Calculated properties

Formula	Space group	System	measured	Functional	Remark	Result
In3GaAs2Sb2	Fmm2, No. 42	+1.5% biaxial strain in the (001) plane	-	PBEsol	-	lattice parameter along the a axis 8.862 Å; lattice constant b 8.907 Å; c-axis lattice parameter 12.18 Å; mass density 5.579 g/cm³; mean NN distance 2.610 Å; shortest In–neighbor distance in the first coordination shell 2.667 Å
C14H8CuN6O2	P-1, No. 2	at 3 GPa	C14H8CuN6O2 (P-1): a = 4.172, b = 6.963, c = 11.361 Å (single crystal, 100 K, single-crystal X-ray diffraction, on the paper's own axes)	r2SCAN+D3(BJ)	-	lattice parameter along the a axis 4.015 Å; lattice constant b 6.501 Å; c-axis lattice parameter 10.98 Å; mass density 2.129 g/cm³; mean NN distance 1.192 Å
SnGe2Si2	Imm2, No. 44	-	-	GFN1-xTB (tight binding)	-	volume 24.7 A^3/atom
LaFeSnN	P4/nmm, No. 129	spins ferromagnetic	-	r2SCAN	-	E_f -0.63 eV/atom
CrAl	P4/nmm, No. 129	-	-	MACE-MPA-0 (machine-learned potential)	-	elastic tensor component C44 80.48 GPa; VRH Poisson's ratio 0.267; isotropic aggregate V_P 6.916 km s⁻¹; shear sound speed (polycrystalline) 3.897 km s⁻¹; Debye temperature (elastic) 546.0 K
Pb2Hg6Se4Te3S	Fmm2, No. 42	-	-	r2SCAN	doubtful	hole effective mass (harmonic mean over directions) 0.343 m_0
HfZrIr2Co2In2	P-4m2, No. 115	-0.8% biaxial strain in the (001) plane	-	LDA	-	net magnetic moment μ 0.19 μB/atom
Ti3Pt2NiSi3	P3m1, No. 156	+2% uniaxial strain along [11-20], other dimensions held	-	LDA	-	computed energy band gap 0.85 eV
Zr4CrN5	R-3m, No. 166	-	-	HSE06	-	net magnetic moment μ 0.25 μB/atom
Ca6In2O	Fm-3m, No. 225	+1% biaxial strain in the (110) plane	-	HSE06	-	volume 28.3 A^3/atom
Sc2O3	R3m, No. 160	-	-	MACE-MPA-0+D3(BJ) (machine-learned potential)	-	ΔE relative to C2/m 66.21 meV atom⁻¹
CuAl2	I4/mmm, No. 139	-	CuAl2 (I4/mcm): bulk modulus = 117 GPa (powder, equation of state fit)	PBEsol	-	B_0 105 GPa
YLu2NbO7	Cmcm, No. 63	on the lattice of LaLu2NbO7	-	PBEsol	-	hole effective mass (harmonic mean over directions) 2.007 m_0
Mg2Cd2S3Se	R-3m, No. 166	-	-	PBEsol	-	computed energy band gap 0.32 eV
CoNi2Si2	I4/mmm	-	-	LDA	-	net magnetic moment μ 0.16 μB/atom
LaRu3B2	P6/mmm, No. 191	-	-	r2SCAN	-	E_f -0.45 eV/atom
Ag5Cu3	Amm2, No. 38	+1.6% uniaxial strain along [010]	-	r2SCAN	-	volume 15.2 A^3/atom
W5TiN6	P3m1, No. 156	-	-	HSE06	-	average DOS within approximately ±0.4 eV of the Fermi level 0.433 states/eV per atom
Zn2CdTe3	Cmc21	-	-	SevenNet-0+D3(BJ) (machine-learned potential)	-	minimum optical phonon frequency ω_min at the Γ point (imaginary modes negative) 33.23 1/cm
W5Mn3	I4/mmm, No. 139	-	-	r2SCAN	doubtful	elastic tensor component C44 95.09 GPa; VRH Poisson's ratio 0.335; isotropic aggregate V_P 4.657 km s⁻¹; shear sound speed (polycrystalline) 2.319 km s⁻¹; Debye temperature (elastic) 317.3 K
CuPt2IrAl4	Cmmm, No. 65	-	-	PBEsol	-	average DOS within approximately ±0.2 eV of the Fermi level 0.356 states/eV per atom
Ti5Ni3Pd3Al	Imm2, No. 44	at 3 GPa	-	r2SCAN	-	volume 14.0 A^3/atom
PdO2F2	P-1	+2.4% biaxial strain in the (100) plane	-	B3PW91	-	computed energy band gap 2.41 eV
Ca2LaTaO6	R-3, No. 148	-	-	r2SCAN	-	B_0 135 GPa